First-principles data

[DFT (PBE)] B31 MnP: atomic volume = 11.9 Å^3/atom; vs measured: volume 12.34 Å³/atom (diffraction)
[SevenNet-l3i5 (machine-learned potential)] V2RuFe [P4/mmm]: atomic volume = 12.8 Å^3/atom
[PET-MAD-S 1.6 (machine-learned potential)] Ta6B4AlSi [C2/m]: atomic volume = 13.8 Å^3/atom
[r2SCAN meta-GGA] diamond-cubic Ge [Fd3̄m, No. 227]: atomic volume = 22.8 Å^3/atom; vs measured: volume 22.64 Å³/atom (298 K, diffraction)
[PET-OMat-S (machine-learned potential)] Sc₂InN₃ [Immm, No. 71]: atomic volume = 12.0 Å^3/atom
[MACE-MPA-0 (machine-learned potential)] rock-salt GeS [Fm-3m]: atomic volume = 20.3 Å^3/atom; vs measured: GeS (Pnma): volume 20.54 Å³/atom (diffraction)
[PET-OMAD-S (machine-learned potential)] ordered MoGe₀.₅Si₁.₅ [Amm2, No. 38]: atomic volume = 13.7 Å^3/atom
[MACE-MPA-0+D3(BJ) (machine-learned potential)] Na₂TaNbO₆ [R3, No. 146]: atomic volume = 12.1 Å^3/atom
[MACE-MPA-0 (machine-learned potential)] Hf₂ZrTiO₈ [I4̄2m, No. 121]: atomic volume = 11.2 Å^3/atom
[r2SCAN meta-GGA] ordered Cs₀.₂K₀.₈ [C2/m, No. 12]: atomic volume = 84.6 Å^3/atom
[revPBE] α-Sr2VO4 [I4/mmm]: atomic volume = 13.7 Å^3/atom; vs measured: volume 13.22 Å³/atom (diffraction)
[DFT (PBE)] CdScInO₄ [R3m, No. 160]: atomic volume = 14.1 Å^3/atom